Simulation summary

- potassium rhenium oxide (KReO4) [I41/a, tetragonal]: HSE06 ΔH_f -1.9 eV/atom [experimental value: formation enthalpy -1097 kJ/mol (298 K)]
- Sc6Sn2O [Fm-3m]: r2SCAN ΔH_f -1.1 eV/atom
- cristobalite-type BPO4: r2SCAN0 ΔH_f -2.6 eV/atom
- lithium molybdenum oxide (Li3MoO4) [P-1, triclinic]: r2SCAN ΔH_f -2.2 eV/atom
- Tb4Se5 [I4/m]: r2SCAN ΔH_f -2.2 eV/atom
- intermetallic Y3Rh [Pnma, orthorhombic], no spin: r2SCAN ΔH_f -0.5 eV/atom
- protactinium ruthenium phosphide (Pa3Ru7P4) [C2/m, monoclinic]: r2SCAN ΔH_f -0.9 eV/atom
- lanthanum lead carbide (La5Pb3C) [P63/mcm, hexagonal]: r2SCAN ΔH_f -0.7 eV/atom
- L12 Cu3Au [Pm-3m, cubic]: r2SCAN ΔH_f 0.0 eV/atom [experimental value: formation enthalpy -29 kJ/mol, or -0.074 eV/atom (320 K)]
- copper vanadium oxide (CuV2O6) [P-1, triclinic]: r2SCAN ΔH_f -2.1 eV/atom
- half-Heusler ZrRhSb: HSE06 ΔH_f -1.3 eV/atom
- LiGeSbTe3 [Cm, monoclinic], no spin: r2SCAN ΔH_f -0.3 eV/atom